With DFT (r2SCAN), we obtain for ScIrGa$_{2}$(110) surface (Cmcm) (11.5 Å film) an electronic density of states near the Fermi level (within about 0.2 eV) of 0.467 states/eV per atom. Calculations on beta-PtO$_{2}$(100) surface (13.4 Å film) with DFT (LDA) yield a work function Φ of 7.01 eV. Calculations on V$_{9}$Zn$_{2}$Si$_{16}$ (P1) (far pair) with DFT-PBEsol (remark: doubtful) yield a pair binding energy (negative = bound) of 0.197 eV. With hybrid DFT (HSE06), we obtain for Sn substituting for V in V (Im-3m) (1 in 32) (remark: doubtful: it includes the strain energy of another functional's geometry) a ΔE$_{sub}$ of -1.04 eV. With DFT (r2SCAN), we obtain for Al5InGa6O18 (P1) a calculated density of 3.995 g cm⁻³, an average distance from each atom to its closest neighbor of 1.824 Å, a cell length a of 5.660 Å, a lattice parameter b of 5.671 Å, a lattice parameter c of 14.25 Å and an avg. distance from In to its 5 NNs of 2.116 Å. With DFT-PBEsol, we obtain for Sr$_{2}$MgSb$_{2}$(100) surface (Cmc2$_{1}$) (4.7 Å film) a CBM depth below vacuum of 3.13 eV. With DFT (LDA), we obtain for Ni replacing Al in ScAl$_{2}$Si (P4/mmm) (1 in 16) (remark: doubtful: the result may owe much to the strain of another method's geometry) an electronic density of states near the Fermi level (within about 0.4 eV) of 0.434 states/eV per atom. Calculations on Ge replacing Al in orthorhombic perovskite ScAlO$_{3}$ (25% Ge) with vdW-DF (remark: doubtful) yield a net magnetic moment of the simulation cell (spin only) of 0.432 μ_B and a largest local magnetic moment (spin contribution) of 0.136 μ_B. With hybrid DFT (HSE06), we obtain for Fe$_{2}$Pd$_{8}$Sb(100) surface (C2/m) (6.7 Å film) a magnetization M of 0.75 μB/atom. Calculations on Sc$_{3}$Ir$_{2}$Ga$_{3}$ (P31m) with r2SCAN+SOC yield an electronic density of states near the Fermi level (within about 0.4 eV) of 0.580 states/eV per atom. With OFR2, we obtain for UCuPO (P4/nmm) an electronic density of states near the Fermi level (within about 0.2 eV) of 0.888 states/eV per atom, a spin polarization near E$_{F}$ of 92.01 % and a largest local magnetic moment (spin contribution) of 1.954 μ_B. When it is measured, the ordered moment is 2.42 μB (for U, 2 K, neutron powder diffraction). With hybrid DFT (HSE06), we obtain for Sc replacing Bi in Bi$_{2}$Ge$_{3}$O$_{9}$ (P6$_{3}$/m) (1 in 4) a ΔE$_{sub}$ of -5.10 eV.